At the HSE06@PBE level, a 2D sheet of PbO (lead monoxide) in P4/nmm (3-layer slab) shows a theoretical direct gap E_g,dir of 3.024 eV. In the lab, bulk PbO (P4/nmm) shows a smallest direct gap of 2.84 eV (300 K, optical absorption).
At the DFT-PBE level, a neutral As-on-Al antisite (next to 1 As and 3 P) in Ga2Al2PAs3 in P3m1 (32-atom cell) shows an average outward movement of the atoms coordinating the defect site of 0.114 angstrom and a largest host-atom relaxation distance of 0.128 angstrom.
According to PET-OMAD-S (machine-learned potential), the ordered Cd0.5Zn0.5Te (11-20) surface in R3m (9.0 Å slab) has a surface energy γ of 0.25 J m⁻².
According to DFT-PBEsol, Pb_Li (next to 5 Li and 4 N) in Li16Nb2N8O in R-3 (1 in every 16 substituted) (remark: doubtful: the moment doesn't fit the electron count, so bands are partly filled on this k-mesh) has a M_tot per cell of 0.625 μB and a largest single-site spin moment (m_max) of 0.182 μB.
According to DFT-r2SCAN, Zr2Ti3 in Cm (remark: doubtful: the average over energy may be far from the value at the Fermi level itself, and can even change the other way) has a density of states N(E) averaged over approximately E_F ± 0.4 eV of 1.095 states/eV per atom.
According to MACE-MPA-0 (machine-learned potential), Ge_Si⁰ (next to 2 Ge, 7 Si and 5 Ta) in Ta3Ge2Si4 in C2 (27-atom supercell, referenced to the pure elements) has an E_form of 0.44 eV.
At the DFT (LDA) level, hexagonal YH3O3 shows an enthalpy of formation of -2.27 eV atom⁻¹. In experiments on it, the formation enthalpy is -337.6 kcal/mol (298 K).
According to DFT-r2SCAN, ordered Sr0.5Ca1.5Pd2In in P1 has a calculated density of 6.037 g cm⁻³, a nearest-neighbor distance averaged over all atoms of 2.867 angstrom, a unit cell dimension a of 5.828 angstrom, a unit cell dimension b of 5.868 angstrom, a c of 8.221 angstrom and an average distance between Sr and its 15 nearest neighbours of 3.467 angstrom.
According to DFT (LDA), MnFePBr in Pmm2 has a total magnetic moment per atom of 0.99 Bohr magnetons per atom.
At the DFT-PBEsol level, lutetium aluminum oxide (Lu3AlO6) in Cm shows an enthalpy of formation of -3.32 eV atom⁻¹.
According to revTPSS, the PbSnSSe (11-20) surface in R3m (8.4 Å slab) has a theoretical energy gap of 0.99 eV.
At the SevenNet-0 (machine-learned potential) level, MgSnGeSiN4 in P1 shows a θ_D^el of 456.2 K.
According to SevenNet-0 (machine-learned potential), a (10-10)-oriented surface of Y-Ga-Pb compound YGaPb in P-62m (13.3 Å slab) has a surface energy γ of 0.70 J m⁻².
According to HSEsol, a sheet of Sn4PbGe3Se8 (remark: doubtful: it includes the strain energy of another functional's geometry) has an E_mix (reference: SnGeSe2 and SnPbSe2 sheets of the same type) of -1.320 meV/atom.
At the DFT-PBEsol level, a (100)-oriented surface of ruthenium vanadium oxide (RuVO4) in Cmmm (6.5 Å slab) shows a work function φ of 5.17 eV.
At the SevenNet-l3i5+D3(BJ) (machine-learned potential) level, a sheet of In3GaTe2Se2 in Cm (1 layer) shows a cleavage energy E_cl of 0.25 J m⁻².